Compound & Symmetry & Theory & Result & measured \\
\hline
YRh$_{4}$In$_{3}$ & R$\bar{3}$m & r2SCAN & shear modulus of elasticity 54.7 GPa; Young's modulus 147 GPa; ν 0.34; mass density 10.2 g/cc; bulk modulus under hydrostatic loading 154 GPa; universal anisotropic index 0.84 & - \\
BiMnSbO$_{6}$ & P$\bar{3}$1c & HSE06 & largest absolute integrated magnetization in any Mn atomic sphere 2.65 μB & - \\
Y$_{3}$Au$_{2}$Cd$_{3}$ & P$\bar{6}$2m & r2SCAN & maximum ρλ over the transport axes 18.5 ×10⁻¹⁶ Ω m² & - \\
VNi$_{3}$Zn$_{2}$ & P4/mmm & r2SCAN & V 3d PDOS at E$_{F}$ (states/eV/V atom) 1.36; Ni 3d PDOS at E$_{F}$ (states/eV/Ni atom) 0.49; Zn 3d PDOS at E$_{F}$ (states/eV/Zn atom) 0.010 & - \\
NiAl & P213 & r2SCAN & shear modulus of elasticity 91.3 GPa; Young's modulus 232 GPa; ν 0.27; mass density 5.93 g/cc; bulk modulus under hydrostatic loading 170 GPa; universal anisotropic index 0.08 & NiAl (Pm-3m): Poisson's ratio = 0.313 (polycrystal, 295 K); NiAl (B2, Pm-3m): shear modulus = 71.5 GPa (298 K), Young's modulus = 206 GPa; NiAl (Pm-3m): density = 5.86 g/cm³, bulk modulus = 158 GPa \\
CeCuSb$_{2}$ & P4/nmm & r2SCAN & density of states at the Fermi energy 0.48 per eV per atom & - \\
Ce$_{6}$Mg$_{23}$As & Fm$\bar{3}$m & r2SCAN & shortest Mg–Mg bond length 2.98 Å; minimum Ce–As interatomic distance 2.99 Å & - \\
CrHCl4 & C2/c & r2SCAN+U+rVV10 shifted to the HSE06 gap & lowest photon energy with direct absorption coefficient α$_{dir}$ ≥ 1 μm⁻¹ 4.12 eV; calculated absorption onset relative to the band gap 0.02 eV; lowest photon energy with direct absorption coefficient α$_{dir}$ ≥ 10 μm⁻¹ 4.61 eV; α$_{dir}$(589 nm) 0.00 per μm; ideal solar cell efficiency η (thickness L = 0.5 μm, direct absorption) 0.0 % & - \\
Ti2Be17 & P63/mmc & r2SCAN & Ti 3d PDOS per atom integrated over occupied states 2.8; occupied Ti 3d band center relative to the Fermi level -1.70 eV & - \\
K$_{3}$SeF$_{7}$ & P4/mbm & r2SCAN & heat of formation -2.46 eV/atom & - \\
Cs$_{3}$Sc$_{2}$ThTe$_{6}$ & C2/m & r2SCAN+rVV10 & electronic density of states N(E$_{F}$) with SO coupling 0.46 per eV per atom & - \\
MgIrSb & F-43m & r2SCAN & density of states at the Fermi energy 0.57 per eV per atom & - \\
La$_{2}$IrPd & P2$_{1}$/m & r2SCAN & minimum La–Ir interatomic distance 2.93 Å; minimum Ir–Pd interatomic distance 2.97 Å & - \\
K2SnI4 & Cmmm & r2SCAN+rVV10 shifted to the HSE06 gap & long-wavelength refractive index 2.01; high-frequency dielectric constant ε$_{∞}$ 4.03; n at 589 nm 2.13; optical birefringence (λ → ∞) 0.065; birefringence value (Δn) at λ = 589 nm 0.088; V-number 11 & - \\
Y$_{4}$NiCr$_{3}$O$_{12}$ & P$\bar{1}$ & r2SCAN+U & B/G 2.03; longitudinal elastic wave velocity (v$_{l}$) 7.53 km s⁻¹; v$_{t}$ 4.11 km s⁻¹; v$_{m}$ 4.58 km s⁻¹; θ$_{D}$ 615 K; amorphous limit of the lattice thermal conductivity 1.8 W/mK & - \\
Sc5Mg2NiPd2 & P4/mbm & r2SCAN & heat of formation -0.46 eV/atom & - \\
Rb$_{2}$AuBr$_{5}$ & I4mm & r2SCAN+rVV10 & energy above the convex hull 28 meV atom⁻¹; cohesive energy E$_{c}$ 2.72 eV/atom; mass density 4.65 g/cc; formation energy with SOC -1.109 eV/atom & - \\
C8H4MnO4 & P2/c & HSE06 & calculated bandgap energy 3.48 eV & - \\
La$_{3}$MoO$_{6}$ & R$\bar{3}$ & r2SCAN+U & magnetic moment 0.00 Bohr magnetons per atom & - \\
CoRhIrPt & P4mm & r2SCAN & calculated band gap including spin-orbit coupling 0.00 eV & - \\
Cd$_{8}$Te$_{7}$Se & F$\bar{4}$3m & HSE06 & calculated bandgap energy 1.39 eV & - \\
Mg2CuZn2 & Cmc21 & r2SCAN & maximum ρλ over the transport axes 30.1 ×10⁻¹⁶ Ω m² & - \\
NaMn$_{2}$InBr$_{6}$ & C2/c & r2SCAN+U+rVV10 & avg. Bader vol. (Na) 9.8 Å3; avg. Bader vol. (Mn) 15.4 Å3; avg. Bader vol. (In) 31.0 Å3; avg. Bader vol. (Br) 42.4 Å3 & - \\
Ca$_{2}$CoPt$_{4}$Ge$_{3}$ & P$\bar{4}$m2 & r2SCAN & mean atomic volume 18.2 Å³ per atom & - \\